DFT results

Within hybrid DFT (HSE06), CsRbTe3 in Cmc21 is found to have a computed energy band gap of 1.30 eV.
Within r2SCAN+rVV10, BaSrBi in P4/nmm is found to have a DOS near E_F (about ±0.4 eV) of 1.013 states/eV per atom.
Within PBEsol+SOC, VNi2Si3 in P-4m2 (remark: doubtful: the average over energy may be far from the value at the Fermi level itself, and can even change the other way) is found to have a DOS near E_F (about ±0.4 eV) of 0.654 states/eV per atom.
The (100) surface of PoGa2Se4 in I4/m (11.3 Å film) was studied in OFR2 (remark: doubtful: it includes the strain energy of another functional's geometry), where its surface formation energy equals 0.30 J m⁻².
Within MACE-MPA-0 (machine-learned potential), a Rb2Te5(110) slab in C2/m (slab thickness = 6.7 Å) is found to have a surface formation energy of 0.13 J m⁻².
A (10-10) film of Ti2Ge (thickness ≈ 12 Å) was studied in DFT-PBEsol, where its a-axis length equals 4.459 angstrom, its b equals 5.297 angstrom, its average nearest-neighbor distance ⟨d_NN⟩ equals 2.582 angstrom and its distance between the outermost atomic planes equals 10.41 angstrom.
Arsenic replacing silicon (site 1 of 5) in VMo4Si10 in I4/mmm (dopant: As, 10%) was studied in MS-PBEl, where its DOS near E_F (about ±0.4 eV) equals 0.156 states/eV per atom.
Experiment gives CaSnO3 (R-3) a volume of 13.29 Å³/atom (diffraction). Within r2SCAN+rVV10, CaSnO3 in R-3 is found to have a volume per atom of 13.2 Å^3/atom.
Within AM05, the (100) surface of Rb2KOCl in Cmcm (4.1 Å film) (remark: doubtful: it includes the strain energy of another functional's geometry) is found to have a surface formation energy of 0.20 J m⁻².
Within DFT (r2SCAN), a sheet of MnCoO4 in C2/m (1 layer) is found to have a conduction band minimum below the vacuum level of 7.72 eV.
Within DFT (r2SCAN), a neutral platinum-on-ytterbium antisite in half-Heusler YbPtSb (24-atom simulation cell) (remark: doubtful) is found to have a DOS near E_F (about ±0.4 eV) of 4.998 states/eV per atom.
Within DFT (r2SCAN), a Sc2HfPd3Ge3(110) slab in Amm2 (slab thickness = 7.3 Å) is found to have an average nearest-neighbor distance ⟨d_NN⟩ of 2.567 angstrom, a film thickness t from the outermost nuclear positions of 7.097 angstrom and a closest atom–atom distance of 2.414 angstrom.
Within hybrid DFT (HSE06), Ag substituting for Pt in Zr2Pt2AlBi in Fdd2 (1 in 8) (remark: doubtful: it includes the strain energy of another functional's geometry) is found to have a substitution energy E_sub of 3.81 eV.
Within DFT (LDA), chlorine replacing bromine (site 1 of 2) in CsYIn2Br6 in R3 (1-in-18 replacement) (remark: doubtful: it includes the strain energy of another functional's geometry) is found to have a substitution energy E_sub of -0.28 eV.
Within r2SCAN+D3(BJ), a sheet of TaSeTe in P3m1 (1L) is found to have a DOS near E_F (about ±0.2 eV) of 0.689 states/eV per atom.
TaNb2Mo2Si10 in Fmmm was studied in DFT-PBEsol (remark: without LO-TO splitting), where its highest optical phonon frequency at Γ equals 385 1/cm.